Calculated properties

As3Te2S in P-3m1
functional: vdW-DF-cx
computed band gap: 0.00 eV

langbeinite-type Be3Ca2Cs2F12
functional: hybrid DFT (HSE06)
computed band gap: 9.43 eV

BaCaGa4O8 in Imm2
functional: DD-r2SCANH with spin-orbit coupling
computed band gap: 6.43 eV

CdPb3Se4 in Cmmm, orthorhombic
functional: hybrid DFT (HSE06)
remark: without spin-orbit coupling
computed band gap: 0.38 eV

double perovskite BiLaSr2O6
functional: hybrid DFT (HSE06)
computed band gap: 3.49 eV

CdNH2I in Pnma, orthorhombic
functional: r2SCAN+D4
computed band gap: 2.92 eV

double perovskite ReBa2LiO6 in Fm-3m, cubic
functional: G0W0 with spin-orbit coupling
computed band gap: 3.63 eV

ordered Cs0.5Na0.5O in P6_3/mmc, hexagonal
functional: r2SCANh
computed band gap: 2.96 eV

MgBaF4 in Cmc2_1, orthorhombic
functional: HSEsol
computed band gap: 9.27 eV
experiment: optical gap 9.5 eV (absorption onset from transmission and excitation spectra)

HgMg2Se3 in Imm2, orthorhombic
functional: hybrid DFT (HSE06)
computed band gap: 2.14 eV

La2N2S in C2/m
functional: hybrid DFT (HSE06)
computed band gap: 0.53 eV

Ba2AsCl in I4_1/amd, tetragonal
functional: HSEsol
computed band gap: 1.01 eV

SnTi2PbO6 in Amm2, orthorhombic
functional: hybrid DFT (HSE06)
computed band gap: 2.48 eV

HfTe2 in P-3m1
functional: vdW-DF3-opt2
computed band gap: 0.00 eV

Bi3YTe6 in R3m, rhombohedral
functional: HSE06+D3
computed band gap: 0.91 eV

Pt3Sc2Ca in P4/mmm, tetragonal
functional: DFT (r2SCAN)
computed band gap: 0.00 eV

CuYBaTe3 in Cmcm, orthorhombic
functional: DD-RSH-CAM with spin-orbit coupling
computed band gap: 1.16 eV

RhTiAs in Pnma, orthorhombic
functional: DFT (PBEsol)
computed band gap: 0.00 eV

BiNd2O2 in I4/mmm, tetragonal
functional: DFT (r2SCAN)
remark: 4f levels left out
computed band gap: 0.00 eV

ZrHf2GeO8 in I-42m, tetragonal
functional: DD-RSH-CAM with spin-orbit coupling
computed band gap: 7.10 eV

CdSiAsP in Cc, monoclinic
functional: hybrid DFT (HSE06)
computed band gap: 1.82 eV

BaSi6N8 in Imm2, orthorhombic
functional: DD-r2SCANH with spin-orbit coupling
computed band gap: 5.39 eV

CdCuAgSiS4 in I-4, tetragonal
functional: hybrid DFT (HSE06)
computed band gap: 2.12 eV

ZnPrSbO in P4/nmm, tetragonal
functional: hybrid DFT (HSE06)
remark: 4f levels left out
computed band gap: 0.75 eV

Ca2Ta2O7 in Fd-3m
functional: an optimally tuned hybrid with spin-orbit coupling
computed band gap: 4.65 eV

AuRhPr2 in P2_1/m, monoclinic
functional: DFT (r2SCAN)
remark: 4f levels left out
computed band gap: 0.00 eV

3R-ScAgO2
functional: an optimally tuned hybrid with spin-orbit coupling
computed band gap: 4.31 eV
experiment: optical gap 3.8 eV (powder, diffuse reflectance)

TaNaO3 in C2/m, monoclinic
functional: r2SCAN+U
computed band gap: 4.24 eV
experiment: TaNaO3 (orthorhombic, Pnma): band gap 4.1 eV (direct)

Al10CdO16 in R3m, rhombohedral
functional: DFT (r2SCAN)
computed band gap: 4.59 eV

Zn2GeSiP4 in I-4, tetragonal, start: r²SCAN
functional: GW (G0W0@r2SCAN)
computed band gap: 2.06 eV

Ti3Pb2O8 in P2_1/m, monoclinic
functional: r2SCANh
computed band gap: 3.63 eV

Ga4Sr3O9 in Cmm2, orthorhombic
functional: hybrid DFT (HSE06)
computed band gap: 4.23 eV